We ran r²SCAN+rVV10 on Zn(OH)2 (space group P21/c) and found that its atomic volume is 8 Å³ per atom. When Zn(OH)2 (P212121) is measured, the volume is 10.69 Å³/atom (diffraction).
When La4C2F5 (space group Immm) is calculated with r²SCAN+rVV10, the atomic volume is 18 Å³ per atom.
We ran DFT (r2SCAN) on tetragonal Ni$_2$HfSi$_2$ (space group No. 139) and found that its atomic volume is 13 Å³ per atom.
We ran DFT (r2SCAN) on Rh3Si2Te4 (space group P21/c) and found that its atomic volume is 20 Å³ per atom.
We ran r²SCAN+rVV10 on BaZnGeO4 (space group P63) and found that its atomic volume is 16 Å³ per atom.
When hexagonal Pt$_5$Pr (space group No. 191) is calculated with DFT (r2SCAN), the atomic volume is 18 Å³ per atom. In experiments on Pt5Pr (P6/mmm), the volume is 18.10 Å³/atom (diffraction).
We ran DFT (r2SCAN) on orthorhombic BiPbKF$_6$ (space group No. 63) and found that its atomic volume is 17 Å³ per atom.
When rhombohedral SnZrBr$_6$ (space group No. 148) is calculated with r²SCAN+rVV10, the atomic volume is 32 Å³ per atom.